With r2SCAN+rVV10, we obtain for Sn3SiO8 (Immm) (remark: doubtful: it includes the strain energy of another functional's geometry) a heat of formation of -2.14 eV atom⁻¹. With LDA, we obtain for the calcium aluminum tin germanide Ca2AlSn3Ge4 (Cm) an electronic density of states near the Fermi level (within about 0.4 eV) of 0.228 states/eV per atom. Calculations on intermetallic Y3Co2Zn (P4/mmm) with HSE06 yield an electronic density of states near the Fermi level (within about 0.2 eV) of 0.483 states/eV per atom, a spin polarisation of the electronic states near the Fermi level of 16.11 % and a largest local magnetic moment (spin contribution) of 1.676 μ_B. Calculations on the calcium gold phosphide CaAu4P2 (R-3m) with PBEsol yield an atomic volume of 18.3 Å3/atom. With r²SCAN, we obtain for In3Al2GaSb6 (C2/m) a lowest q = 0 optical phonon frequency ν_opt (minus sign if imaginary) of 52.58 1/cm. Calculations on Pt3Rh (P-6m2) (on the lattice of Pt3Au) with HSE06 yield an electronic density of states near the Fermi level (within about 0.2 eV) of 0.607 states/eV per atom, a spin polarisation of the electronic states near the Fermi level of -51.16 % and a largest local magnetic moment (spin contribution) of 1.650 μ_B. Experiment gives unstrained Ti2Ni (Fd-3m) a volume of 14.94 Å³/atom (diffraction). With HISS, we obtain for intermetallic Ti2Ni (I4/mmm) (biaxially strained by +1.2% in the (001) plane) an atomic volume of 14.4 Å3/atom. Calculations on the magnesium indium telluride MgIn2Te4 (I4/m) with WC yield an electron effective mass of 0.26 m₀. With r²SCAN, we obtain for La2PtCu (Amm2) (-1.2% biaxial strain in the (100) plane) a length of lattice vector a of 4.628 Å, a cell parameter along the b axis of 3.970 Å, a lattice constant c of 10.91 Å, a theoretical density of 8.884 g cm⁻³, an average nearest-neighbor distance of 2.953 Å and a minimum first-shell distance around Cu of 2.854 Å. With vdW-DF3-opt1, we obtain for SrMgSe2 (R-3m) an atomic volume of 24.8 Å3/atom. With SevenNet-0 (machine-learned potential), we obtain for intermetallic Ta3Cu2 (I4/mmm) a Hill-averaged shear modulus GH of 24.16 GPa, a Hill Young's modulus EH of 69.67 GPa, a second-order elastic constant C11 of 211.8 GPa, a second-order elastic constant C12 of 193.2 GPa, a second-order elastic constant C13 of 192.2 GPa and a second-order elastic constant C33 of 228.7 GPa. With rev-vdW-DF2, we obtain for Hf2TiSe3Te3 (P3m1) (external pressure of 2 GPa) an atomic volume of 25.6 Å3/atom. Calculations on Ba3Sc2ZrS7O2 (C2/m) with MACE-MPA-0 (machine-learned potential) yield a θD from the mean sound velocity of 292.5 K. With r²SCAN, we obtain for InAl3N3P (Pm) (-2.25% biaxial strain in (001), no Poisson relaxation) a ΔE vs. the undeformed cell of 16.89 meV atom⁻¹ and an average in-plane stress (σxx + σyy)/2 (tensile > 0) of -8.952 GPa. Calculations on the lead bismuth niobium oxide Pb2BiNbO6 (C2/m) with HLE17 yield a theoretical smallest direct gap of 2.311 eV. Calculations on the calcium magnesium phosphide CaMg5P4 (P-3m1) with SevenNet-l3i5+D3(BJ) (machine-learned potential) yield a Hill-averaged shear modulus GH of 26.26 GPa, a Hill Young's modulus EH of 70.03 GPa, a second-order elastic constant C11 of 110.1 GPa, a second-order elastic constant C12 of 64.52 GPa, a second-order elastic constant C13 of 44.33 GPa and a second-order elastic constant C33 of 107.4 GPa. With r²SCAN, we obtain for intermetallic WPtCu (P4/nmm) a heat of formation of -0.15 eV atom⁻¹. With HSE12s, we obtain for intermetallic Mo2PtPd3 (Pmm2) an atomic volume of 14.6 Å3/atom. Calculations on K4H2ClBr (P2/m) with HSE06 yield a theoretical smallest direct gap of 4.715 eV. Calculations on NiGa2S4 (I-4) with PBEsol+DMFT yield a largest persistent d-electron local moment in the paramagnet of 1.869 μ_B and a largest instantaneous d-electron local moment of 1.921 μ_B. Experimentally, BaN2 (C2/c) has a volume of 18.39 Å³/atom (295 K, diffraction). With r2SCAN+rVV10, we obtain for the barium nitride BaN2 (I4/mmm) an atomic volume of 18.1 Å3/atom. Calculations on intermetallic LaIr2In2 (I4/mmm) with vdW-DF yield a theoretical bandgap of 0.00 eV. Calculations on intermetallic Rh2Al3 (P-3m1) (lattice parameters set to Pt2Al3 values) with r²SCAN yield an average nearest-neighbor distance of 2.549 Å and an average Rh-site bond length (11 nearest neighbors) of 2.688 Å. With r2SCAN+SOC, we obtain for BaMg2Cu2 (I4/mmm) (+0.75% uniaxial strain along [001]) an atomic volume of 23.6 Å3/atom. With PBEsol, we obtain for intermetallic TiAgZn (P-6m2) an atomic volume of 15.5 Å3/atom. With HSE06, we obtain for Rb2PoCl6 (Fm-3m) a theoretical smallest direct gap of 4.263 eV. Calculations on the rubidium barium arsenide RbBaAs (F-43m) with PBEsol yield an electron effective mass of 0.23 m₀. With PBEsol, we obtain for MnCo3Ga2 (P2/m) an atomic volume of 11.3 Å3/atom. Calculations on CuGeNO (Pmmn) with mTASK (remark: doubtful) yield an orientationally averaged effective hole mass (harmonic average) of 1.668 m₀. Calculations on beta-BeO (+1% [001] uniaxial strain) with PBEsol yield a ΔE vs. the undeformed cell of 0.775 meV atom⁻¹ and an applied uniaxial stress (σ > 0 for tension) of 3.955 GPa. With r²SCAN, we obtain for the copper bismuth tungsten oxide CuBiW2O8 (P1) (biaxially strained by +0.5% in the (001) plane) a lowest q = 0 optical phonon frequency ν_opt (minus sign if imaginary) of 43.35 1/cm, an average electronic part of the relative permittivity of 5.997 and a n∞ (orientational average) of 2.449. Calculations on Sn2SSe3 (C2) with optB88-vdW yield an electron effective mass of 0.25 m₀.